First-principles data

crystal & space group & case & theory & remark & result & measured \\
\hline
zinc-blende GaN & F-43m & (110) surface & r2SCAN+rVV10 & - & EA (semi-local DFT) 3.94 eV; semi-local DFT ionization potential (IP) 6.11 eV & GaN (P63mc): electron affinity = 4.1 eV (n-type), ionisation energy = 7.5 eV (p-type; sum of electron affinity and band gap) \\
CeCo2As2 & I4/mmm & - & DFT-r2SCAN & the magnetic order is undecided & max. atomic moment 1.19 μ_B; saturation magnetic polarisation J$_s$ 0.20 T; magnitude of the spin polarisation of the Fermi-level density of states 33 % & saturation moment per atom = 0.2 μB (single crystal, 2 K, magnetization against field) \\
Fe$_8$Co$_2$Ga (201) surface & C2/m & - & DFT-r2SCAN & - & work function Φ 4.11 eV & - \\
Bi$_3$InTa$_{12}$O$_{36}$ & Cm & - & r2SCANh & - & mean atomic volume 12.6 Å³ per atom & - \\